Th3GaIn2CsTe3 in No. 12 | r²SCAN+rVV10 | V/N: 35.6 Å3/atom
PaCrO5 in No. 14 | r²SCAN | V/N: 13.5 Å3/atom
orthorhombic I TiO2 | r²SCAN | V/N: 9.6 Å3/atom; vs measured: volume 10.72 Å³/atom (diffraction)
GaTi4Ge3Sb3Te in No. 115 | r²SCAN | V/N: 19.0 Å3/atom
zircon-type ScPO4 | r²SCAN | V/N: 10.5 Å3/atom; vs measured: volume 10.43 Å³/atom (diffraction)
Cd2ZnBeTe4 in I-42m | r²SCAN | V/N: 30.0 Å3/atom
In2SbSe2 in C2/m | r²SCAN+rVV10 | V/N: 28.2 Å3/atom
CaLu5Sc5SiO18 in Pc | r²SCAN0 | V/N: 12.5 Å3/atom
Co23BeO24 in No. 1 | HSE06 | V/N: 11.6 Å3/atom
Ga3AsS3 in Pc | r²SCAN+rVV10 | V/N: 22.1 Å3/atom
CoLa2Si in No. 160 | r²SCAN+rVV10 | V/N: 27.0 Å3/atom
Zr4Sc3N8 in No. 12 | r²SCAN | V/N: 12.5 Å3/atom
B2 AuCd in Pm-3m | r²SCAN | V/N: 18.8 Å3/atom; vs measured: volume 18.30 Å³/atom (diffraction)
WTeSe in No. 186 | r²SCAN+rVV10 | V/N: 23.1 Å3/atom
PbAg2O2 in No. 15 | r²SCAN | V/N: 17.7 Å3/atom; vs measured: volume 17.30 Å³/atom (diffraction)
CrMgO4 in No. 152 | r²SCAN | V/N: 16.2 Å3/atom; vs measured: CrMgO4 (Cmcm): volume 11.78 Å³/atom (diffraction)
Pt2GaSb in Pmmn | r²SCAN | V/N: 18.8 Å3/atom
FeMnZr2Si2 in No. 26 | r²SCAN | V/N: 15.7 Å3/atom
BiGa4In12P15 in No. 115 | r²SCAN | V/N: 25.0 Å3/atom
Ni3CuO7 in No. 8 | HSE06 | V/N: 13.1 Å3/atom
Al6AsP5 in No. 8 | r²SCAN+rVV10 | V/N: 20.8 Å3/atom
AlLaSrGeO6 in No. 131 | r²SCAN | V/N: 11.0 Å3/atom
CuKC2 in No. 123 | r²SCAN | V/N: 22.3 Å3/atom; vs measured: CuKC2 (P42/mmc): volume 22.92 Å³/atom (diffraction)
Tl2Ru2O7 in Fd-3m | PBEsol | V/N: 12.1 Å3/atom
Ta3V4Sn3C5 in R3m | r²SCAN | V/N: 13.3 Å3/atom
Y31Ca15NaGeO64 in No. 8 | r²SCAN | V/N: 15.7 Å3/atom
GaAsO3 in No. 15 | r²SCAN+rVV10 | V/N: 12.5 Å3/atom
AlNa3K3O4F in No. 186 | r²SCAN | V/N: 15.0 Å3/atom
AlScO3 perovskite | r²SCAN | V/N: 9.3 Å3/atom; vs measured: volume 9.30 Å³/atom (283 K, diffraction)
Ga3ZnHgAs3Se2 in No. 160 | r²SCAN+rVV10 | V/N: 23.6 Å3/atom
Ga3CuNi in No. 156 | r²SCAN | V/N: 14.1 Å3/atom
Ti8La7Sb8AsO48 in No. 143 | HSE06 | V/N: 13.6 Å3/atom